DFT results

1. cubic Hf1 Mg4 O8 Sn1 (space group F-43m, No. 216), point defect Hf_Mg⁰, calculated in a cell of 28 atoms: HSE06 mean outward shift of the defect site's first shell of neighbours -0.038 Å, largest shift of a host atom 0.275 Å
2. trigonal Au2 Ba3 P4 Zn2 (space group P-3m1, No. 164), point defect Ga_Zn, 1/8 substitution: PBEsol substitution energy 0.3 eV
3. tetragonal Al4 Fe5 W1 (space group P4/mmm, No. 123): EAM (force field) volume 14 Å³ per atom
4. rhombohedral Au1 Pt2 Sr4 (space group R-3m, No. 166), point defect Ga_Pt, 25% Ga substitution: MN15-L density of states within about 0.4 eV of the Fermi level 0.633 states/eV per atom
5. orthorhombic K1 Tl1 (space group Cmce, No. 64): HISS computed widest gap near the Fermi level 0.435 eV, computed gap between filled and empty levels 0.435 eV
6. CuMoO4 (space group C2/c): MACE-MPA-0 (machine-learned potential) volume 13 Å³ per atom; vs observed: CuMoO4 (P-1): volume = 11.13 Å³/atom (diffraction)
7. monoclinic Cr1 Ga1 Se3 (space group P21/m, No. 11): LDA largest spin moment on one atom 3.149 μB
8. triclinic Ge6 Sb1 Si9 (space group P1, No. 1), middle dopant pair: HSE06 computed widest gap near the Fermi level 0.601 eV, computed gap between filled and empty levels 0.000 eV
9. Li2SrGeS4 (space group I-42m), (100) surface, 13.0 Å film: HSE06 ionization energy 7.2 eV
10. trigonal Br6 Ca1 Cs1 In1 (space group P312, No. 149), (11-20) facet, 7.2 Å thick: PBEsol computed band gap 2.5 eV
11. tetragonal As2 Cu1 Ho1 (space group P4/nmm, No. 129): PBEsol+U magnetic moment 1.0 μB per atom
12. Mg4Rh2PtAu (space group R-3m), neutral Pt vacancy, 32-atom cell: LAK density of states within about 0.4 eV of the Fermi level 0.242 states/eV per atom
13. Mo4Rh5Zn (space group P4/mmm): PBEsol volume 14 Å³ per atom
14. triclinic Al1 Si2 Zr2 (space group P-1, No. 2), point defect Zn_Al, 1/6 substitution: HSE06 density of states within about 0.4 eV of the Fermi level 0.348 states/eV per atom
15. hexagonal Mo2 S2 Se1 Te1 (space group P-6m2, No. 187), point defect Se_S⁰ (site 2 of 2), 36-atom simulation cell, with respect to the elemental phases: r2SCAN+rVV10 formation energy 0.4 eV
16. monoclinic Ca2 Ge1 Ni2 (space group C2/c, No. 15), (010) facet, 11.0 Å thick: HSE06 work function 3.3 eV
17. trigonal Cr1 S6 Ta2 (space group P-31m, No. 162): rev-vdW-DF2 formation energy -1.1 eV per atom
18. Cl4 Mo1 O1 Tl1, ultrathin sheet: LDA (remark: doubtful) computed widest gap near the Fermi level 1.088 eV
19. Pt4Sn3GeSe4 (space group P1): rMS-RPBEl (remark: doubtful: it includes the strain energy of another functional's geometry) energy of mixing from PtSnSe and PtGeSe in the Pca21 structure 16.37 meV/atom
20. V4GeSiN2 (space group P-6m2), (11-20) surface, 7.3 Å film: HSE12s density of states within about 0.2 eV of the Fermi level 0.525 states/eV per atom
21. Zr2Sn3Se10 (space group C2/m): HSE06+D3(BJ) computed widest gap near the Fermi level 1.130 eV, computed gap between filled and empty levels 1.130 eV
22. TaRhNiZn (space group I-4m2), (100) surface, 3.9 Å film: HISS (remark: doubtful: it includes the strain energy of another functional's geometry) surface energy 2.3 J/m²
23. orthorhombic O3 Pt1 Sr1 (space group Cmcm, No. 63), (110) facet, 6.1 Å thick: r2SCAN surface energy 1.5 J/m²
24. Zr2AgZn6 (space group P6/mmm): r2SCAN lattice constant a 7.569 Å, lattice constant c 2.996 Å, density 7.624 g/cm³, mean distance to the nearest neighbour 2.642 Å, shortest distance between two atoms 2.496 Å